DFT results

formula  symmetry  case  theory  remark  result  measured
orthorhombic Ba4Cd3Mn2As6  Cmcm  -  PBE  -  cell volume per atom 27.8 Å³ per atom  -
tetragonal PtSe  P42/m  -  PBEsol  -  cell volume per atom 19.5 Å³ per atom  -
trigonal Cs2TiF6  P-3m1  +2.4% axial strain in the [1-100] direction  r2SCAN  -  calculated energy gap 5.50 eV  -
trigonal RuNi2Al6  P-3m1  -  LDA  -  cell volume per atom 15.1 Å³ per atom  -
rhombohedral HfNb2TiC4  R3m  -  optB88-vdW  -  calculated energy gap 0.00 eV  -
4H-Cu  P63/mmc  -  EAM (force field)  -  cell volume per atom 11.9 Å³ per atom  Cu (Fm-3m): volume = 11.81 Å³/atom (diffraction)
Ru5Cu2Al3  P2/m  -  PW91  -  mean density of states in a window of roughly ±0.2 eV centred on E_F 1.100 states/eV per atom  -
BaIn4Si3  P4/mmm  +0.8% uniaxial strain along [100]  PET-MAD-S 1.6 (machine-learned potential)  -  cell volume per atom 25.6 Å³ per atom  -
cubic CdZnIn4O8  F-43m  -  PBEsol  -  E_f -1.57 eV atom⁻¹  -
TiSSe  -  sheet, keeping the ZrSSe lattice  LDA  -  valence band maximum below the vacuum level 6.16 eV  -
rhombohedral Ta3CP2  R32  -  r2SCAN  -  cell volume per atom 14.4 Å³ per atom  -
orthorhombic NbWO4  Cmmm  -1.6% axial strain in the [100] direction  r2SCAN  doubtful: the average over energy may be far from the value at the Fermi level itself, and can even change the other way  mean density of states in a window of roughly ±0.2 eV centred on E_F 0.479 states/eV per atom  -
AlGaN2  P3m1  -1% biaxial strain in the (11-20) plane  r2SCAN+rVV10  without LO-TO splitting  highest Γ-point phonon frequency 738 1/cm  -
monoclinic V3MoNi8  C2/m  -  MACE-MPA-0 (machine-learned potential)  -  B_0 223 GPa  -
monoclinic WMoSe2Te2  P21/m  -  PBE+D3(BJ)  -  mean density of states in a window of roughly ±0.4 eV centred on E_F 0.321 states/eV per atom  -
Ga3AlO6  R3  +3% biaxial strain in the (0001) plane, other dimensions held  PBE  -  effective mass of electrons 0.22 m₀  -